Calculated properties

r2SCAN gives VNbC2 (#123) an average volume per atom of 10.2 A^3/atom.

PW91 predicts that Zr3SnO8 (#148) has a reciprocal of the direction-averaged inverse hole effective mass of 3.453 m_e.

SevenNet-l3i5 (machine-learned potential) gives Bi4AsO4I (C2/m) (+0.75% uniaxial strain along [100]) a ΔE vs. the undeformed cell of 0.222 meV/atom and a σ_uniaxial (tensile > 0) of 0.443 GPa.

Experimentally, unstrained HgSe (tiemannite, F-43m) has a density of 8.266 g/cm³. Experimentally, unstrained HgSe (zincblende, F-43m) has a = 6.08 Å. PBE gives zinc-blende HgSe (biaxially strained by +1.2% in the (111) plane) a length of lattice vector a of 6.291 Å, a density of 7.461 g/cm^3, a mean nearest-neighbor separation of 2.716 Å, a shortest bond length from Hg to its first coordination sphere of 2.716 Å, a longest center-to-vertex distance in the Hg coordination polyhedron of 2.727 Å and a perpendicular strain ε⊥ along the (111) normal of -0.960 %.

MACE-MPA-0+D3(BJ) (machine-learned potential) predicts that alpha-MgCl2 has a minimum optical phonon frequency ω_min at the Γ point (imaginary modes negative) of 155.2 1/cm.

PET-OMat-S (machine-learned potential) gives WC2SiO8 (#6) a minimum optical phonon frequency ω_min at the Γ point (imaginary modes negative) of -638.7 1/cm.

LAK predicts that CaMgNH (#5) has a reciprocal of the direction-averaged inverse hole effective mass of 1.232 m_e.

HSE06@PBE predicts that Sn4Se5S3 (#8) (+1.5% uniaxial deformation along [001]) has a theoretical Eg^dir of 1.486 eV.

MACE-MPA-0 (machine-learned potential) gives Hf2Zr2SnSe10 (#166) (remark: doubtful: it relaxed to a cell whose proportions differ from the given one's by over 8%) a minimum optical phonon frequency ω_min at the Γ point (imaginary modes negative) of 23.09 1/cm.

MACE-MPA-0 (machine-learned potential) predicts that KAlSnO4 (#159) has an average volume per atom of 18.5 A^3/atom.

PBEsol predicts that TiPdZn2 (#123) (biaxially strained by +1.6% in the (100) plane) has a N(E) within ~0.2 eV of EF of 0.834 states/eV per atom, a Fermi velocity averaged over the Fermi surface of 3.478 10⁵ m/s, a ΔE vs. the undeformed cell of 1.806 meV/atom and an average in-plane stress (tensile positive) of 1.222 GPa.

PBEsol predicts that Sn6SSe3Te2 (#12) (biaxially strained by +1.2% in the (001) plane) has a ΔE vs. the undeformed cell of 2.006 meV/atom and an average in-plane stress (tensile positive) of 0.981 GPa.

PBEsol gives CsCuO2 (#63) (biaxially strained by -1.5% in the (001) plane) a longest center-to-vertex distance in the O coordination polyhedron of 1.827 Å and a perpendicular strain ε⊥ along the (001) normal of 0.391 %.

PBE predicts that IrPt3Ge2Si2 (#6) has a formation energy per atom of -0.57 eV per atom.

PBEsol gives InGaN2 (#156) (remark: doubtful: the gap is so narrow that the bands may be inverted) a reciprocal of the direction-averaged inverse hole effective mass of 0.131 m_e.

PBE predicts that CoPtNi2 (R-3m) (remark: doubtful: it includes the strain energy of another functional's geometry) has a formation energy per atom of 0.03 eV per atom.

PW91 predicts that Zn6SSe3Te2 (#156) (at p = 1.5 GPa) has a reciprocal of the direction-averaged inverse hole effective mass of 0.226 m_e.

PBE gives Au2CuGe3 (#164) (at the lattice parameters of Au2CuSn3) a mean nearest-neighbor separation of 2.757 Å and a mean bond length between the Ge site and its 6 nearest neighbours of 2.855 Å.

In experiments on CdSe (F-43m), the electron mass is 0.119 m_e (film, doped, 10.5 nm, 4.2 K, cyclotron resonance). PBE gives zinc-blende CdSe (F-43m) an electron band mass of 0.05 m_e.

r2SCAN gives a 2D slab of SnSe an ionization potential of 4.75 eV.

r2SCAN predicts that As3Sb (#6) (at p = 1 GPa) has an average volume per atom of 24.3 A^3/atom.

r2SCAN predicts that MnCr4O7 (#9) has a magnetization M of 0.00 μB per atom.

r2SCAN gives NaV6CuO12 (#3) a magnetization M of 0.40 μB per atom.

LDA (VWN) gives merenskyite (PdTe2) a N(E) within ~0.2 eV of EF of 0.484 states/eV per atom and a Fermi velocity averaged over the Fermi surface of 6.773 10⁵ m/s.

GFN1-xTB (tight binding) gives GeSi2 (C2/m) (+2.4% uniaxial strain along [100]) an average volume per atom of 23.0 A^3/atom.

PBE gives Ca2ZrHfO6 (I4/m) an electron band mass of 0.86 m_e.

PET-OMat-S (machine-learned potential) gives HfZr3N4 (#65) (biaxially strained by +1.6% in the (010) plane) a ΔE vs. the undeformed cell of 9.831 meV/atom and an average in-plane stress (tensile positive) of 7.922 GPa.

r2SCAN predicts that a 2D slab of Hf3Zr2S10 (uniaxially strained by +1.5% along a shortest lattice vector) has an in-plane strain perpendicular to the loading direction of -0.282 %.

PET-OMat-S (machine-learned potential) predicts that TiMoN2 (#156) (biaxially strained by +1.2% in the (0001) plane) has an average volume per atom of 10.1 A^3/atom.

Experimentally, LiCl (Fm-3m) has a melting point of 614 °C (cubic). r2SCAN gives rock-salt LiCl a m.p. of 800.2 K.

PBEsol predicts that Cd5S3Se2 (#166) has a density of 6.525 g/cm^3, a mean nearest-neighbor separation of 2.738 Å, a length of lattice vector a of 3.882 Å, a unit-cell edge length c of 47.75 Å and a mean bond length between the Cd site and its 6 nearest neighbours of 2.749 Å.

HSE06 predicts that K3RbSeTe4 (Imm2) (-1% biaxial strain in the (001) plane) has a theoretical Eg^dir of 1.176 eV.